When GaP (F-43m) is measured, the smallest direct gap is 2.74 eV. With HSE06, we obtain for zinc-blende GaP (space group F-43m) a theoretical Eg (direct) of 2.887 eV.
With LDA, we obtain for Be1 S3 Zn2 (space group P3m1) a theoretical Eg (direct) of 2.832 eV.
When KCl (Fm-3m) is measured, the band gap is 8.5 eV. With LDA (VWN), we obtain for rock-salt KCl (space group Fm-3m) a theoretical Eg (direct) of 4.818 eV.
Calculations on B1 Ga1 P1 Sb1 (space group P3m1) (-1.5% uniaxial strain along [0001]) with HSE06@PBE yield a theoretical Eg (direct) of 1.432 eV.
Calculations on Ba1 Bi1 Li1 (space group P63/mmc) (on the lattice of LiBaSb) with LDA yield a theoretical Eg (direct) of 0.483 eV.
In experiments on KTaO3 (Pm-3m) at ambient pressure, the smallest direct gap is 4.35 eV (single crystal, spectroscopic ellipsometry). With HSE06@PBE, we obtain for KTaO3 (space group Pm-3m) (at 20 GPa) a theoretical Eg (direct) of 4.676 eV.
Calculations on Cs2TeI6 (space group Fm-3m) (at 1 GPa) with r2SCAN yield a theoretical Eg (direct) of 1.790 eV.
With WC, we obtain for LiZnP (space group F-43m) (-2.25% uniaxial strain along [111]) a theoretical Eg (direct) of 1.526 eV.
Measurements on unstrained O1 Zn1 (zinc blende, F-43m) find a band gap of 3.27 eV. With GW (G0W0 from LDA), we obtain for O1 Zn1 (space group F-43m) (-1.2% biaxial strain in the (001) plane) a theoretical Eg (direct) of 2.146 eV.
Calculations on Cs2AgBiCl6 double perovskite (space group Fm-3m) with r2SCAN+rVV10 yield a theoretical Eg (direct) of 3.146 eV.
When unstrained ZnTe (cubic, F-43m) is measured, the band gap is 2.28 eV (300 K, direct). Calculations on zinc-blende ZnTe (-1.5% biaxial strain in the (110) plane, other dimensions held) with RPBE yield a theoretical Eg (direct) of 1.616 eV.
Calculations on Ga1 N3 Sc1 Y1 (space group P3m1) with GW (G0W0 from PBE) yield a theoretical Eg (direct) of 2.587 eV.
With PBEsol, we obtain for ordered Sc0.5Al0.5N (space group P3m1) a theoretical Eg (direct) of 3.271 eV.
Experimentally, unstrained ZnS (P63mc) has a band gap of 3.87 eV. With PBEsol+D3(BJ), we obtain for wurtzite ZnS (space group P63mc) (+3% biaxial strain in the (0001) plane, other dimensions held) a theoretical Eg (direct) of 2.031 eV.
Calculations on ordered In0.25Al0.75Sb (space group P-43m) with WC yield a theoretical Eg (direct) of 0.952 eV.
Experiment gives Cd0.5Zn0.5S0.5Se0.5 (wurtzite, P63mc) a band gap of 2.43 eV (film, 300 K, optical transmission). Calculations on CdZnSSe (space group P3m1) with LDA yield a theoretical Eg (direct) of 0.977 eV.